Al3 Cu1 Pt1 in P2/m, superlattice period 1 + 1 by EAM (force field) (remark: doubtful: it relaxed to a cell whose proportions differ from the given one's by over 8%) -> cell volume per atom 15.9 Å3/atom
Al2 La1 O6 Y1 in P4/mmm, superlattice period 1 + 1 by DFT (LDA) -> cell volume per atom 10.1 Å3/atom
beta-dichromium nitride in P-31m by DFT-HSE06 -> cell volume per atom 9.2 Å3/atom; vs lab value: volume = 9.97 Å³/atom (diffraction)
ordered In2Te0.25Se0.25S0.5 in Pmm2, superlattice period 1 + 1 by DFT-PBEsol -> cell volume per atom 25.9 Å3/atom
Al1 Au2 in Pnma by PET-OMat-S (machine-learned potential) -> cell volume per atom 16.9 Å3/atom
YGaCO in P63mc by DFT-HSE06 -> cell volume per atom 13.6 Å3/atom
Ge1 Sc1 Ti1 in P4/nmm by rSCAN -> cell volume per atom 18.5 Å3/atom
ordered TiSe0.5S0.5 in P-6m2, superlattice period 1 + 1 by PET-OMat-S (machine-learned potential) -> cell volume per atom 16.0 Å3/atom
Pb1 S3 Ti1 in Pm-3m by DFT-PBEsol -> cell volume per atom 20.8 Å3/atom
Ca1 Ce3 S2 Se2 in Pmm2, superlattice period 2 + 2 by PET-OMat-S (machine-learned potential) -> cell volume per atom 24.9 Å3/atom
Ag1 Au1 C4 Rb2 in Pmmm, superlattice period 1 + 1 by PET-OMAD-S (machine-learned potential) -> cell volume per atom 26.3 Å3/atom
C1 Mo1 N1 Nb1 in P-6m2, superlattice period 4 + 4 by DFT-r2SCAN -> cell volume per atom 10.8 Å3/atom
Al1 Sc1 Te2 in P-6m2, superlattice period 2 + 2 by DFT-HSE06 -> cell volume per atom 27.0 Å3/atom
Ir6 Nb1 W1 in P-6m2, superlattice period 1 + 1 by DFT-r2SCAN -> cell volume per atom 14.7 Å3/atom
ordered Ta0.5Nb0.5Au4Ag in P4/mmm, superlattice period 1 + 1 by DFT-PBEsol -> cell volume per atom 16.9 Å3/atom
MgYCuAsP in P3m1, 2 + 2 superlattice by PET-OMAD-S (machine-learned potential) -> cell volume per atom 19.2 Å3/atom
Pb1 Zr3 in I4/mmm by DFT-r2SCAN -> cell volume per atom 23.2 Å3/atom
CsAuSe in Cmcm by DFT-r2SCAN -> cell volume per atom 36.9 Å3/atom; vs lab value: volume = 35.34 Å³/atom (diffraction)
L12 Pt3Ag in Pm-3m by vdW-DF-cx -> cell volume per atom 15.5 Å3/atom; vs lab value: volume = 14.83 Å³/atom (diffraction)
cobalt digermanide in I4/mcm by SevenNet-l3i5 (machine-learned potential) -> cell volume per atom 14.3 Å3/atom
rock-salt magnesium oxide by DFT-r2SCAN -> cell volume per atom 9.3 Å3/atom; vs lab value: volume = 9.34 Å³/atom (296 K, diffraction)
Ba2 Bi1 O6 Sb1 in C2/m, superlattice period 1 + 1 by DFT-HSE06 -> cell volume per atom 15.6 Å3/atom; vs lab value: Ba2 Bi1 O6 Sb1 (C2/m): volume = 15.54 Å³/atom (diffraction)
Hf1 Ni2 Si2 in I4/mmm by DFT-r2SCAN -> cell volume per atom 13.3 Å3/atom
C2 Nb1 Si1 in Pmc21 by DFT-PBEsol -> cell volume per atom 11.6 Å3/atom